ordered Hg0.8Zn0.2Se0.2Te0.8 in No. 160 was studied in DFT (PBEsol), where its V/N equals 32.1 Å³/atom.

Within DFT (r2SCAN), Cs2SH2Br4 in No. 139 is found to have a V/N of 32.7 Å³/atom.

delafossite PdCoO2 (uniaxial strain ε = +1% along [0001]) was studied in DFT (PBEsol), where its V/N equals 10.1 Å³/atom.

Within DFT (PBEsol), wilkmanite (Ni3Se4) is found to have a V/N of 16.0 Å³/atom. Experimentally, it has a volume of 16.79 Å³/atom (diffraction).

NiCuAl in No. 74 (under an applied pressure of 6 GPa) was studied in EAM (force field), where its V/N equals 13.1 Å³/atom.

LaYSbBi in No. 160 (uniaxial strain ε = -1% along [11-20]) was studied in PET-MAD-S 1.6 (machine-learned potential), where its V/N equals 33.2 Å³/atom.

HfSe2 in P42/nmc was studied in DFT (r2SCAN), where its V/N equals 23.8 Å³/atom.

Within PET-OMat-S+D3(BJ) (machine-learned potential), ordered GaSe0.75S0.25 in No. 8 (Cm-ordered, unlike-pair fraction 44%) is found to have a V/N of 23.7 Å³/atom.

Within MACE-MPA-0 (machine-learned potential), WO3 in Pbcn is found to have a V/N of 14.4 Å³/atom. In the lab, WO3 (P21/c) shows a volume of 13.24 Å³/atom (diffraction).

PbZrN2 in No. 166 was studied in BEEF-vdW, where its V/N equals 15.2 Å³/atom.

Within rigid-ion Morse (force field), BaAl2ZrO6 in No. 155 (under an applied pressure of 3 GPa) is found to have a V/N of 10.7 Å³/atom.

C4H12Br4FeP in No. 216 (under an applied pressure of 0.5 GPa) was studied in HSE06+D3, where its V/N equals 14.8 Å³/atom.